DFT results

Pb2ZrTiO6 (R3m) by HSEsol => calculated band-gap energy 4.06 eV
As1 Cd2 I1, 2D sheet by DFT-HSE06 (remark: doubtful) => ionization energy 4.78 eV
zinc-blende SnC (F-43m) by DFT-PBEsol => second-order elastic constant C$_{44}$ 119.0 GPa, polycrystalline Poisson's ratio ν (Hill average) 0.231, empirically predicted hardness H$_{V}$ 13.32 GPa, longitudinal wave speed c$_{L}$ in a polycrystal 6.087 km/s, polycrystalline shear wave velocity 3.599 km/s, Debye temperature (elastic) 471.7 K
Ba1 Se1 Te1 (Fmmm, no. 69), -1% isotropic strain within the (010) plane by DFT-PBEsol => volume 33.6 Å^3/atom
Fe2PtNi (Cmmm) by EAM (force field) => volume 11.8 Å^3/atom
Hf1 S2 Se2 Sn1 (P3m1, no. 156), +1.5% isotropic strain within the (0001) plane by PBE+D3(BJ) (remark: without LO-TO splitting) => top zone-centre optical mode 318 cm-1
Co1 Mg1 Te2 (P$\bar{4}$m2, no. 115) by DFT-PBE (remark: not the ground state; doubtful) => spin polarization around the Fermi energy -25.15 %, maximum spin magnetic moment on a single atom 1.169 μB
strontium zirconium trioxide (Cmcm, no. 63) by SevenNet-l3i5 (machine-learned potential) => volume 14.4 Å^3/atom [experiment: SrZrO3 (Pnma): volume 13.79 Å³/atom (diffraction)]
InAl2P2As (P3m1), +3.38% shear strain between [1-100] and [11-20] by PBE+D3(BJ) => average electron effective mass 0.37 m₀
boron nitride (F$\bar{4}$3m, no. 216), +2.4% uniaxial deformation along [110] by MACE-MPA-0+D3(BJ) (machine-learned potential) => lowest zone-center optical phonon frequency (negative if imaginary) 940.0 cm-1
Cd1 S1 Se1 Zn1 (Pmm2, no. 25), -1.6% isotropic strain within the (001) plane by DFT-PBE => volume 24.4 Å^3/atom
Cu1 Fe2 Ni5 (Pmmm, no. 47), +1% isotropic strain within the (001) plane by DFT-r2SCAN => density of states within about 0.2 eV of the Fermi energy 0.549 states/eV per atom, spin polarization around the Fermi energy -49.86 %, maximum spin magnetic moment on a single atom 3.233 μB